DFT results

Compound, Space group, System, Theory, Remark, Result, measured
wurtzite AlAs, -, -, GW (G₀W₀@PBEsol), -, calculated smallest direct gap 2.601 eV, "AlAs (zincblende, F-43m): smallest direct gap = 3.14 eV (300 K, transmission)"
Lu4TiO4Se4, C2/m, -, PBE, doubtful: the gap is so narrow that the bands may be crossed or inverted, calculated smallest direct gap 0.251 eV, -
Tl3ZnCl5, I4/mcm, -, PBEsol, -, mean electron mass 0.74 electron masses, -
cubic perovskite CsPbF3, -, uniaxial strain ε = -1.5% along [001], PET-MAD-S 1.6 (machine-learned potential), -, "energy relative to the unstrained cell 1.508 meV/atom; uniaxial stress, positive in tension -1.474 GPa", -
CoSbO4, No. 119, "under biaxial strain of +1.6% in the (100) plane, other dimensions fixed", SevenNet-l3i5 (machine-learned potential), -, "energy relative to the unstrained cell 4.791 meV/atom; mean in-plane stress, positive in tension 3.689 GPa", -
Ga3PAsSb, Cm, -, PET-MAD-S 1.6+D3(BJ) (machine-learned potential), -, volume 23.3 Å³ per atom, -
Ba3HfSn2O9, No. 123, -, LDA, -, calculated smallest direct gap 1.601 eV, -
MgSiO3 ilmenite, -, -, rigid-ion Morse (force field), -, bulk modulus 190 GPa, "bulk modulus = 219 GPa (single crystal, high-pressure single-crystal X-ray diffraction)"
InGaNSb, No. 156, under biaxial strain of -1% in the (0001) plane, PBEsol, -, "density of states within about 0.2 eV of the Fermi level 0.229 states/eV per atom; mean in-plane stress, positive in tension -1.263 GPa", -
rock-salt BaS, -, -, r2SCAN, -, bulk modulus 44 GPa, bulk modulus = 39.42 GPa (powder)
ordered Sn0.25Si0.75C, No. 6, -, PBEsol, -, mean distance from the Sn site to its 2 nearest neighbours 2.403 Å, -
ordered Hg0.5Zn0.5Se, No. 186, -, PET-MAD-S 1.6 (machine-learned potential), -, lowest optical phonon at the zone centre (negative if imaginary) 22.41 cm⁻¹, -